Calculated properties

AM05 run on TiFe3Co2 in No. 65, (100) facet, 4.0 Å film (remark: doubtful) finished: workfunction = 4.23 eV
DFT-PBEsol run on Sr2AuC, (001) film, about 10 Å thick, with Al for the outermost Au finished: workfunction = 2.39 eV
DFT-PBE run on VMnN in No. 109, (110) facet, 4.2 Å film (remark: doubtful) finished: workfunction = 3.90 eV
DFT (LDA) run on CrFeTe2 in No. 164, (11-20) facet, 4.0 Å film finished: workfunction = 4.37 eV
DFT-PBEsol run on rhombohedral germanium monoselenide, isolated sheet, 5 layers (remark: doubtful) finished: workfunction = 5.24 eV [experiment: GeSe (Pnma): work function 5.27 eV (photoemission)]
optB88-vdW run on TiSnS2Se2 in No. 6, isolated sheet, 2 layers (remark: doubtful) finished: workfunction = 6.15 eV
DFT-PBEsol run on NiCu in No. 187, (11-20) facet, 8.6 Å film finished: workfunction = 4.66 eV
DFT-r2SCAN run on LaIrP in No. 109, (110) facet, 4.4 Å film finished: workfunction = 2.82 eV